Calculated properties

| Formula | Symmetry | System | Theory | Remark | Result | experiment |
|---|---|---|---|---|---|---|
| Zr4V8W4C7N | Fmm2 | - | MACE-MPA-0 (machine-learned potential) | - | shear modulus (Hill average) 116.2 GPa; Young's modulus (Hill average) 301.9 GPa; highest zone-centre vibration of the computed cell 693.8 cm⁻¹; energy of mixing from ZrV2WN2 and ZrV2WC2 in the Pmma structure 12.94 meV/atom; Poisson's ratio (Hill average) 0.299; longitudinal speed of sound in a polycrystal 6.753 km/s | - |
| In6AlGa3P10 | C2 | - | DFT-r2SCAN | - | mean electron effective mass 0.12 electron masses | - |
| Pt3Ag4 | R3, #146 | - | DFT-r2SCAN | - | lattice constant a 7.521 Å; lattice constant c 6.972 Å | - |
| Pt3Cu4(100) surface | I4/mmm, #139 | 6.8 Å thick layer | DFT-PBEsol | - | density of states within about 0.2 eV of the Fermi level 0.670 states/eV per atom | - |
| PdPt3Ge2(110) surface | Pmc2_1, #26 | 9.9 Å thick layer | DFT-PBEsol | - | density of states within about 0.2 eV of the Fermi level 0.368 states/eV per atom | - |
| NiCu2Al | R3m, #160 | - | DFT (LDA) | - | density of states within about 0.2 eV of the Fermi level 0.437 states/eV per atom; mean Fermi velocity 5.504 10⁵ m/s | - |
| Mg2SiO4 | Cmc21 | Nb substituting for Si, 1 in 6 | r²SCAN+rVV10 | - | calculated gap between filled and empty levels 1.600 eV | - |
| PtSi3As2 | P1 | Pd substituting for Pt (site 2 of 2), 1 in 6 | DFT-r2SCAN | - | lattice constant a 4.980 Å; lattice constant b 5.683 Å; lattice constant c 8.329 Å; mean distance from the doped site to its 6 nearest neighbours 2.476 Å; change in volume per atom 0.104 % | - |
| yttrium orthoniobate (YNbO4) | P2/c, #13 | - | DFT-PBEsol | - | mean electron effective mass 1.83 electron masses | - |
| GdVO4 | I41/amd | C substituting for O, 1 in 24 | DFT-r2SCAN | - | net spin moment of the cell 44 μB; largest spin moment on one atom 6.961 μB | - |
| anosovite-type tritantalum pentanitride | - | Re substituting for Ta (site 2 of 2), 1/18 substitution | optB86b-vdW | doubtful: the moment doesn't fit the electron count, so bands are partly filled on this k-mesh | net spin moment of the cell 1.871 μB; largest spin moment on one atom 1.084 μB | - |
| SrAg6Zn6 | C2/m, #12 | neutral Ag vacancy (site 1 of 3), 26-atom cell, μi = μi(pure element) | GAM | doubtful: it includes the strain energy of another functional's geometry | formation energy 1.04 eV | - |
| CoAuAgSn2 | P3m1, #156 | - | DFT-r2SCAN | - | lattice constant a 4.357 Å; lattice constant c 5.794 Å; density 10.48 g/cm³; mean distance to the nearest neighbour 2.688 Å; shortest distance between two atoms 2.577 Å | - |
| Sc6ZnIn | P4/mmm, #123 | neutral B interstitial, 32 atoms/cell | DFT-r2SCAN | doubtful: the cell, or its vacuum, may be too small for this result | largest shift of a host atom 0.934 Å | - |
| CuSbSnS4 | Imma, #74 | neutral Cu interstitial, 28-atom cell, μi = μi(pure element) | DFT-r2SCAN | - | formation energy 0.50 eV | - |
| SrCuTeF | P4/nmm, #129 | - | DFT-r2SCAN | - | lattice constant a 4.240 Å; lattice constant c 9.203 Å | a = 4.247, c = 9.2 Å (diffraction cell quoted from ICSD entry 183708) |
| Nb5CrCN5 | Pm | Ta substituting for Nb (site 2 of 5), 1 in 10 | rMS-RPBEl | not the ground state; doubtful: it includes the strain energy of another functional's geometry | substitution energy 0.19 eV | - |
| MgLaPd2Zn(100) surface | I-4m2, #119 | 8.0 Å thick layer | SOGGA | doubtful | density of states within about 0.2 eV of the Fermi level 0.539 states/eV per atom | - |
| Li2HgBr4 | P-42m | Ga substituting for Hg, 1 in 4 | PBEsol+D3(BJ) | doubtful: it includes the strain energy of another functional's geometry | substitution energy 0.33 eV | - |
| dysprosium orthoaluminate perovskite(001) surface | - | 5.2 Å thick layer | DFT-PBEsol | - | net magnetic moment 1.00 μB per atom | - |
| Ca2LaYGa4Si4 | C2/m, #12 | - | HISS | - | density of states within about 0.4 eV of the Fermi level 0.283 states/eV per atom | - |
| HfSn4S3Se7 | P3m1, #156 | - | HSE06+D3(BJ) | - | calculated widest gap near the Fermi level 0.928 eV; calculated gap between filled and empty levels 0.928 eV | - |
| Ge9Si7 | Cm, #8 | In substituting for Ge (site 8 of 9), 1/18 substitution | DFT-r2SCAN | - | lattice constant a 13.12 Å; lattice constant b 3.930 Å; lattice constant c 13.75 Å; mean distance from the doped site to its 4 nearest neighbours 2.579 Å; change in volume per atom 1.449 % | - |
| L21 VNi2Al | - | - | DFT-r2SCAN | - | volume 11.9 Å³ per atom | - |
| Rb4KH5 | R-3m | - | DD-RSH-CAM | - | calculated widest gap near the Fermi level 5.737 eV; calculated gap between filled and empty levels 5.737 eV | - |
| Ga4NPAs2 | P-4m2, #115 | Si substituting for As, 1/8 substitution | DFT-HSE06 | - | calculated gap between filled and empty levels 0.000 eV | - |
| Cd4Hg3SeTe6 | P1, #1 | Sb substituting for Te (site 3 of 6), 1/12 substitution | DFT-HSE06 | doubtful: the cell isn't fully relaxed | substitution energy 1.80 eV | - |
| Hg3ZnS4 | - | thin (010)-oriented layer, slab thickness of about 8 Å, surface indexed in the ordered cell | HSEsol | - | ionization potential 6.28 eV | - |
| AgIn4AlSe8 | P-42m, #111 | neutral H interstitial, 28-atom cell, μi = μi(pure element) | PBEsol+D3 | doubtful: it includes the strain energy of another functional's geometry | formation energy 0.64 eV | - |
| MgCu2SnTe4 | P-42m, #111 | neutral Cu vacancy, 32-atom cell, μi = μi(pure element) | DFT-r2SCAN | - | formation energy 0.55 eV | - |
| LaScRhSi2 | I-4m2 | Al substituting for Si, 1 in 10 | DFT-r2SCAN | - | substitution energy 0.99 eV | - |
| Hf2Mo3Si | P6_3/mmc, #194 | neutral Mo vacancy, 36 atoms/cell | DFT-PBEsol | - | density of states within about 0.4 eV of the Fermi level 0.751 states/eV per atom | - |